Simulation summary

WHfO4 in P21 was studied in TPSS (remark: doubtful: it includes the strain energy of another functional's geometry), where its formation energy equals -2.54 eV/atom. Within rev-vdW-DF2, ZrHf3CN3 in Pm (+1.6% uniaxial deformation along [100]) is found to have a density of states within about 0.2 eV of the Fermi level of 0.266 states/eV per atom. Hf2SrBaO6 in R3m was studied in DFT (LDA), where its density equals 8.185 g/cm³, its lattice constant a equals 5.792 Å, its lattice constant c equals 14.20 Å and its mean distance from the Hf site to its 6 nearest neighbours equals 2.049 Å. Cd7Ge in P4/mmm was studied in DFT-PBEsol, where its formation energy equals 0.06 eV/atom. Within DFT-PBE, Sn3Si2GeO12 in P2 (pressurized to 10 GPa) (remark: doubtful) is found to have a lattice constant c of 7.665 Å. NaLiY2Te4 in Cm was studied in mBJ, where its calculated smallest direct gap equals 1.476 eV. Ti2Pt2GeSi3 in Pm was studied in PET-OMat-S (machine-learned potential), where its lowest optical phonon at the zone centre (negative if imaginary) equals 79.14 cm⁻¹. TiCoLa2S6 in P4/mmm was studied in MACE-MPA-0 (machine-learned potential), where its elastic constant C44 equals 20.08 GPa. half-Heusler MnNiSb in F-43m (+2.4% uniaxial deformation along [001]) was studied in TPSS, where its density of states within about 0.2 eV of the Fermi level equals 0.239 states/eV per atom, its mean Fermi velocity equals 8.280 10⁵ m/s, its spin polarisation near the Fermi level equals 94.23 % and its largest spin moment on one atom equals 3.700 μB. In the lab, unstrained MnNiSb (half-Heusler, F-43m) shows an ordered moment of 3.85 μB (for Mn, spin moment only, XMCD sum rules). EuPbSeTe in R3m was studied in SevenNet-0 (machine-learned potential), where its volume equals 32.9 Å³/atom. Within r2SCAN+D3(BJ), HfTe2 (hafnium(IV) telluride) in P63/mmc is found to have a bulk modulus of 31 GPa. Within DFT-PBE, NiFeMn in Cm (+1.5% uniaxial deformation along [010]) is found to have a density of states within about 0.4 eV of the Fermi level of 1.354 states/eV per atom, a largest spin moment on one atom of 1.980 μB, an energy relative to the unstrained cell of 2.331 meV/atom and a uniaxial stress, positive in tension of 4.482 GPa. BaSrTi2O6 (BST 50/50) in P4/mmm (pressurized to 3 GPa) was studied in MACE-MPA-0 (machine-learned potential), where its volume equals 12.5 Å³/atom. A sheet of LiVI4 was studied in DFT-PBE (remark: not the ground state), where its work function equals 5.33 eV. Within DFT (LDA), Al2Cu3Ag3 in Pmm2 is found to have a density of states within about 0.2 eV of the Fermi level of 0.322 states/eV per atom. Within PET-OMAD-S (machine-learned potential), HfW2TiO8 in Cmm2 (+1.5% biaxial strain in the (001) plane, other dimensions held) is found to have an energy relative to the unstrained cell of 8.525 meV/atom and a mean in-plane stress, positive in tension of 7.626 GPa. Within DFT (LDA), ordered ReS0.5Se1.5 in P-3m1 is found to have a density of states within about 0.4 eV of the Fermi level of 0.660 states/eV per atom. Within DFT-PBEsol, Ga3P2Sb in P3m1 is found to have a density of states within about 0.2 eV of the Fermi level of 0.037 states/eV per atom. Within PET-MAD-S 1.6 (machine-learned potential), AlNbB4 in Pmmm ((100) in-plane biaxial strain of +1.2%) is found to have a volume of 9.1 Å³/atom. Within DFT-r2SCAN, brannerite-type zinc metavanadate in C2/m (pressurized to 4 GPa) is found to have a longest distance from O to its first shell of neighbours of 1.834 Å and a change in volume of -3.904 %. La2Si3O9 in P63/m was studied in DFT-PBE, where its hole mass (harmonic mean over directions) equals 2.622 m_e. Within DFT-PBEsol, wurtzite AlN in P63mc (+0.5% biaxial strain in the (10-10) plane) is found to have an electron effective mass of 0.29 m_e. NbGaSr2O6 in P4/mmm was studied in SCAN (remark: doubtful), where its electron effective mass equals 0.42 m_e. Within DFT-r2SCAN, Na2O (sodium monoxide) in Pnma is found to have an electron effective mass of 0.35 m_e. ZrFe2SrO6 in R32 was studied in DFT-r2SCAN, where its magnetic moment equals 0.00 μB/atom. P (elemental phosphorus) in Cmce (pressurized to 1 GPa) was studied in optB86b-vdW, where its volume equals 18.4 Å³/atom. Measurements on P (Cmce) at ambient pressure find a volume of 19.03 Å³/atom (293 K, diffraction). Within PBE+D3(BJ), MoWS3Se in P3m1 (-1.5% uniaxial deformation along [1-100]) (remark: doubtful) is found to have an electron effective mass of 0.64 m_e. Within PBE+D3(BJ), ordered Hf0.2Ti0.8Se2 in P-3m1 (pressurized to 6 GPa) is found to have a lattice constant a of 3.430 Å, a lattice constant c of 28.13 Å, a density of 6.718 g/cm³, a mean distance to the nearest neighbour of 2.532 Å, a shortest distance from Hf to its first shell of neighbours of 2.607 Å and a longest distance from Hf to its first shell of neighbours of 2.607 Å. SnTaHfS6 in P3m1 (pressurized to 1 GPa) was studied in PBE+SOC, where its density of states within about 0.2 eV of the Fermi level equals 0.250 states/eV per atom. VHfO4 in Pmc21 was studied in revTPSS, where its density of states within about 0.4 eV of the Fermi level equals 0.175 states/eV per atom, its spin polarisation near the Fermi level equals 86.48 % and its largest spin moment on one atom equals 1.006 μB. AlMoTi2C2 in P63mc ((11-20) in-plane biaxial strain of -1%) was studied in DFT-PBE, where its volume equals 12.3 Å³/atom. Within DFT-PBEsol, TiSiO4 (titanium orthosilicate) in C2/m is found to have a volume of 10.0 Å³/atom.